Calculations on a neutral Ag monovacancy (V_Ag) (next to 7 Ag and 5 Al) in Al3Ag4 (space group Immm, #71) (35-atom cell) with r2SCAN yield a mean density of states in a window of roughly ±0.4 eV centred on E_F of 0.270 states/eV per atom.
With PBEsol, we obtain for Pb substituting for Sb in SrZn3Sb3 (space group R-3) (1 in 12) a mean density of states in a window of roughly ±0.4 eV centred on E_F of 0.349 states/eV per atom.
Calculations on Ni5Sc (space group P6/mmm, #191) with PBEsol yield a mean density of states in a window of roughly ±0.4 eV centred on E_F of 1.163 states/eV per atom, a spin polarization P close to the Fermi level of -21.22 % and a maximum local spin moment of 0.310 μB.
Calculations on a neutral Pd antisite on the Y site (Pd_Y) in SnPdY (space group P31m, #157) (27-atom cell) with PBEsol yield a mean density of states in a window of roughly ±0.4 eV centred on E_F of 0.495 states/eV per atom.
With PBEsol, we obtain for Al9Ru2Y3 (space group Immm, #71) a mean density of states in a window of roughly ±0.4 eV centred on E_F of 0.408 states/eV per atom.
Calculations on an Ir dopant on a Ru site (Ir_Ru) in Ga2Ru2YB (space group P4/mmm, #123) (1 in 8) with PBEsol yield a mean density of states in a window of roughly ±0.4 eV centred on E_F of 0.357 states/eV per atom.
With r²SCAN+SOC, we obtain for a Ru dopant on an Ir site (Ru_Ir) in AlIrV6 (space group Pm-3, #200) (1 in 4) a mean density of states in a window of roughly ±0.4 eV centred on E_F of 0.857 states/eV per atom.
Calculations on a Zn dopant on a Ni site (Zn_Ni) in beta1-Ni3Si (1 in 24) with r²SCAN+rVV10 yield a mean density of states in a window of roughly ±0.4 eV centred on E_F of 0.466 states/eV per atom.
With N12, we obtain for ordered CaZn0.75Cd0.25 (space group Fmmm, #69) a mean density of states in a window of roughly ±0.4 eV centred on E_F of 0.695 states/eV per atom.
With HSE06, we obtain for a neutral Ca monovacancy (V_Ca) in ordered Ba0.5Ca0.5TaO3 (space group P4/mmm, #123) (40-atom cell) a mean density of states in a window of roughly ±0.4 eV centred on E_F of 0.194 states/eV per atom.
With r2SCAN, we obtain for a neutral Pd monovacancy (V_Pd) in Pd2Ge (space group I4/mmm, #139) (24-atom cell) a mean density of states in a window of roughly ±0.4 eV centred on E_F of 0.384 states/eV per atom.
Calculations on PtTeSe4 (space group P-1, #2) with HSEsol yield a mean density of states in a window of roughly ±0.4 eV centred on E_F of 0.258 states/eV per atom.
Calculations on Y substituting for In (11-fold site) in Pd2In3 (space group P-3m1) (1 in 18) with r²SCAN+SOC yield a mean density of states in a window of roughly ±0.4 eV centred on E_F of 0.289 states/eV per atom.
As measured, Sn2Fe (I4/mcm) has an ordered moment of 1.7 μB (for Fe, 5 K, magnetic structure in MAGNDATA). Calculations on Sn2Fe (space group Fmmm, #69) with LDA yield a mean density of states in a window of roughly ±0.4 eV centred on E_F of 0.654 states/eV per atom and a maximum local spin moment of 1.635 μB.
With HSE06, we obtain for a Pb dopant on a Mg site (Pb_Mg) in ordered SrMgSi0.5Ge0.5 (space group P4mm, #99) (1 in 8) a mean density of states in a window of roughly ±0.4 eV centred on E_F of 0.200 states/eV per atom.
Calculations on AlRh7 (space group Fm-3m, #225) with LAK yield a mean density of states in a window of roughly ±0.4 eV centred on E_F of 0.923 states/eV per atom.
With r²SCAN+SOC, we obtain for Sc substituting for Ta (site 1 of 2) in TiTaC (space group R3m) (1 in 8) a mean density of states in a window of roughly ±0.4 eV centred on E_F of 0.576 states/eV per atom.
Calculations on a neutral Al vacancy (site 6 of 9) in Ni2Ag2Cu2Al9 (space group P3m1) (45-atom cell) with optPBE-vdW yield a mean density of states in a window of roughly ±0.4 eV centred on E_F of 0.221 states/eV per atom.
With HSE06, we obtain for a neutral C monovacancy (V_C) (site 1 of 4) in Ta4Hf3C7 (space group C2/m, #12) (42-atom cell) a mean density of states in a window of roughly ±0.4 eV centred on E_F of 0.186 states/eV per atom.
Calculations on neutral C at an interstitial site (C_i) in InAg3Mg2 (space group Cmmm, #65) (36-atom cell) with HSE06 yield a mean density of states in a window of roughly ±0.4 eV centred on E_F of 0.231 states/eV per atom.
Calculations on In7As2Sb5 (space group C2/m) with PBEsol yield a mean density of states in a window of roughly ±0.4 eV centred on E_F of 0.543 states/eV per atom.
Calculations on a Sb dopant on a Nb site (Sb_Nb) in MoNbSeTe3 (space group P3m1, #156) (1 in 4) with LDA yield a mean density of states in a window of roughly ±0.4 eV centred on E_F of 0.383 states/eV per atom, a net spin magnetic moment per cell of 0.001 μB and a maximum local spin moment of 0.000 μB.
With PBEsol, we obtain for Mn substituting for Cu (site 2 of 2) in Y2Cu2Te (space group P-6m2) (12.5% Mn) a mean density of states in a window of roughly ±0.4 eV centred on E_F of 0.713 states/eV per atom, a spin polarization P close to the Fermi level of -15.17 % and a maximum local spin moment of 2.729 μB.
Calculations on an Ag dopant on a Mo site (Ag_Mo) (site 1 of 2) in δ-MoN (space group P63mc, #186) (1 in 16) with r2SCAN yield a mean density of states in a window of roughly ±0.4 eV centred on E_F of 0.389 states/eV per atom.